Calculated properties

According to PBE+D3, AgPb₃ (Pm3̄m) has a cell volume per atom of 28.3 Å3/atom.
At the GGA-PBEsol level, rock-salt CdS (Fm3̄m) shows a cell volume per atom of 19.8 Å3/atom. Experimentally, CdS (F-43m) has a volume of 24.81 Å³/atom (diffraction).
At the LAK level, AgIn4AuSn4 (C2) shows a near-Fermi-level density of states (DOS, window half-width ≈ 0.2 eV) of 0.375 states/eV per atom.
According to GGA-PBE, In₂Ga₂AsSb₃ (R3m) has a near-Fermi-level density of states (DOS, window half-width ≈ 0.2 eV) of 0.078 states/eV per atom.